{"compound": "Al7As4Sb3", "space_group": "R3m, no. 160", "system": "+0.5% biaxial strain in the (0001) plane", "method": "optB88-vdW", "hole conductivity effective mass (directional harmonic mean) [m0]": 0.240}
{"compound": "ScCo3C", "space_group": "Pm-3m", "method": "GGA-PBEsol", "volume per atom [Å³/atom]": 10.6}
{"compound": "Pb2SSe", "space_group": "P4/nmm, no. 129", "method": "PET-MAD-S 1.6 (machine-learned potential)", "remark": "doubtful: it includes the strain energy of another functional's geometry", "ΔHf [eV per atom]": -0.69}
{"compound": "CuCdSe2", "space_group": "R3m, no. 160", "system": "on the lattice of CuZnSe2", "method": "GGA-PBEsol", "DOS within ~0.2 eV of EF [states/eV per atom]": 0.478, "mean magnitude of the group velocity on the Fermi surface [10⁵ m/s]": 4.817}
{"compound": "δ-NbN", "method": "GGA-PBEsol", "cell length a [Å]": 4.378, "mass per unit volume [g/cm3]": 8.462, "⟨dNN⟩ [Å]": 2.189, "shortest Nb nearest-neighbor distance [Å]": 2.189, "measured": "a = 4.393 Å (δ, cubic), density = 8.4 g/cm³ (NaCl type)"}
{"compound": "CrI3", "system": "two-dimensional crystal, +3% biaxial strain in its plane", "method": "GGA-PBEsol", "electron affinity (EA) [eV]": 4.52}
{"compound": "NbMo2WSe8", "space_group": "Pmm2", "method": "optB88-vdW", "calculated energy gap [eV]": 0.00}
{"compound": "ZnTe", "space_group": "F-43m", "method": "PET-MAD-S 1.6 (machine-learned potential)", "Voigt–Reuss–Hill shear modulus [GPa]": 24.28, "Young's modulus (Voigt–Reuss–Hill average) [GPa]": 62.21, "c11 [GPa]": 68.47, "c12 [GPa]": 36.88, "c44 [GPa]": 32.38, "measured": "shear modulus = 23.5 GPa, Young's modulus = 60 GPa (polycrystal, 298 K), C11 = 71.3 GPa (cubic), C12 = 40.78 GPa (cubic, single crystal, 298 K, constant E), C44 = 31.2 GPa (cubic)"}
{"compound": "CoNiSi4", "space_group": "R-3m, no. 166", "method": "WC", "ΔHf [eV per atom]": -0.51}
{"compound": "Sn", "space_group": "Fm-3m", "method": "GGA-PBEsol", "volume per atom [Å³/atom]": 26.6, "measured": "Sn (I41/amd): volume = 27.05 Å³/atom (diffraction)"}
{"compound": "TaPbSe2", "space_group": "P-6m2, no. 187", "method": "GGA-PBE", "ΔHf [eV per atom]": -0.66}
{"compound": "cubic CrN", "method": "PBE+D2", "remark": "not the ground state; doubtful", "volume per atom [Å³/atom]": 8.8, "measured": "volume = 8.92 Å³/atom (diffraction)"}